First-principles data

Compound, Space group, Case, Functional, Remark, Result, experimental value
Se1 Te1 Zn2, "P-4m2, no. 115", -, r²SCAN+rVV10, -, heat of formation -0.66 eV per atom, -
B4 Cr1 Nd1, "Pbam, no. 55", -, DFT-HSE06, 4f levels left out, calculated electronic band gap 0.00 eV, -
Ag2 Hg1 O2, "P43212, no. 96", -, DFT-HSE06, without LO-TO splitting, highest-frequency Γ mode without LO–TO splitting 605 1/cm, -
Fe2 Si2 U1, "I4/mmm, no. 139", -, "r²SCAN, for the best-conducting or the mean polarisation", above a zero of ε1 at 1.51 eV that is too damped to count, Epl of the lowest plasmon mode (best-conducting or average polarization) 17.11 eV, -
(211) Pt12 Si5 surface, "I4/m, no. 87", -, DFT-r2SCAN, -, specific surface energy 1.40 J m-2, -
kesterite Ag2ZnGeS4, I-4, -, r²SCAN's bands fitted to HSE06's (with spin-orbit coupling), -, E_CBM − E_VBM of the bands used (HSE06+SOC) 2.18 eV, -
Ag2 Al1 B1 S4, "I-4, no. 82", -, DFT-r2SCAN, -, bulk modulus 83 GPa, -
half-Heusler TiPtSn, "F-43m, no. 216", -, Boltzmann equation in r²SCAN+rVV10, -, "Wigner coherence term as a fraction of the total lattice thermal conductivity at 300 K (r2SCAN, Boltzmann transport) 0.40 %; ratio of maximum to minimum directional lattice thermal conductivity at 300 K from the Boltzmann transport equation with the r2SCAN functional 1.00; lowest directional κL at 300 K (r2SCAN, phonon BTE) 19.88 W/mK; average frequency-normalised phonon broadening at 300 K from r2SCAN including dispersion interactions 0.5 %; direction-averaged lattice contribution to the thermal conductivity at 300 K from Boltzmann transport theory at the r2SCAN level 19.88 W/mK", -
S2 Zr5, "C2/c, no. 15", -, DFT-r2SCAN, -, bulk modulus 125 GPa, -
Ba2 Cd1 O6 Te1, "R-3, no. 148", -, "r²SCAN with the gap of HSE06, with independent particles", -, 193 nm k value of the film 0.23; film n at 193 nm 2.27, -
(100) C4 I15 La10 surface, "P-1, no. 2", -, r²SCAN+rVV10, -, specific surface energy 0.27 J m-2, -
Ba3 Ce1 Te7, "Imm2, no. 44", -, strained cells' stresses (r²SCAN+rVV10), -, longitudinal (P-wave) modulus fed into AMSET 52 GPa, -
K1 Nb1 O8 P2, "P21/c, no. 14", -, an optimally tuned hybrid with spin-orbit coupling, -, calculated electronic band gap 7.32 eV, -
wurtzite MgS, P63mc, -, DFT-PBEsol, -, cell volume per atom 22.6 A^3/atom, MgS (Fm-3m): volume 17.61 Å³/atom (diffraction)
fluorite-type cobalt disilicide, -, -, "r²SCAN, from the Fermi surface", -, direction-averaged plasma frequency 6.54 eV, plasma energy 5.8 eV (optical)
Ag3 Au2 Ba3, "P-62m, no. 189", -, DFT-r2SCAN, -, cell volume per atom 32.0 A^3/atom, -
Na3LaO3, P-31m, -, "MPB, on r²SCAN with the gap of HSE06", -, min. wavelength for anomalous dispersion (negative β2) in a waveguide 811 nm, -
Nb5 W1, "Cmmm, no. 65", -, DFT-r2SCAN, -, cell volume per atom 17.6 A^3/atom, -
Cd2ZnS3, Cmc21, -, Boltzmann equation in r²SCAN, -, "Wigner coherence term as a fraction of the total lattice thermal conductivity at 300 K (r2SCAN, Boltzmann transport) 0.99 %; ratio of maximum to minimum directional lattice thermal conductivity at 300 K from the Boltzmann transport equation with the r2SCAN functional 1.11; lowest directional κL at 300 K (r2SCAN, phonon BTE) 8.14 W/mK; ⟨Γ/ω⟩ (phonon BTE, r2SCAN, 300 K) 0.95 %; Tr(κL)/3 (r2SCAN, T = 300 K) 8.56 W/mK", -
Os17 Re12, "I-43m, no. 217", -, DFT-r2SCAN, -, total magnetic moment per atom 0.00 Bohr magnetons per atom, -
Hf2CuGe2, P4/mbm, (201) surface, DFT-r2SCAN, -, specific surface energy 1.43 J m-2, -
Ca1 F4 Sn1, "P4/mmm, no. 123", -, DFT-r2SCAN, -, total magnetic moment per atom 0.00 Bohr magnetons per atom, -
FeWO4, P-1, -, r²SCAN+U, -, cell volume per atom 11.3 A^3/atom, FeWO4 (P2/c): volume 11.66 Å³/atom (diffraction)
O8 Ta3, "Pmma, no. 51", -, r²SCANh, -, cell volume per atom 13.3 A^3/atom, volume 13.02 Å³/atom (diffraction)
Ag4SiO4, P42/n, -, "strained cells' levels (r²SCAN, without spin-orbit coupling)", -, hole deformation potential Ξh 3.5 eV, -
Ruddlesden-Popper Sr3Mo2O7, I4/mmm, -, DFT-r2SCAN, -, mass per unit volume 5.79 g/cm³; E_compound − E_competing phases 0 meV per atom; cohesion energy 5.75 eV per atom; density of states at the Fermi energy 0.35 per eV per atom, -
ZnIn2Te4, I-4, (110) surface, DFT-r2SCAN, may be polar, specific surface energy 0.42 J m-2, -
rock-salt zirconium carbide, "Fm-3m, no. 225", -, DFT-r2SCAN, -, minimum over directions of the r2SCAN phonon-limited resistivity ρ at 300 K 18.22 μΩ-cm, -
Zn2PI, I-42d, -, DFT-r2SCAN, -, mass per unit volume 4.66 g/cm³; E_compound − E_competing phases -12 meV per atom; cohesion energy 2.35 eV per atom, -
Ca2 Fe2 N3, "C2/m, no. 12", -, Boltzmann equation in r²SCAN, without scattering by spins, "Tr(κL)/3 (r2SCAN, T = 300 K) 7.84 W/mK", -
Pr2 S5 Th1, "Pnma, no. 62", -, DFT-r2SCAN, -, bulk modulus 75 GPa, -
Lu2UO6, Immm, -, strained cells' stresses (r²SCAN), -, longitudinal (P-wave) modulus fed into AMSET 313 GPa, -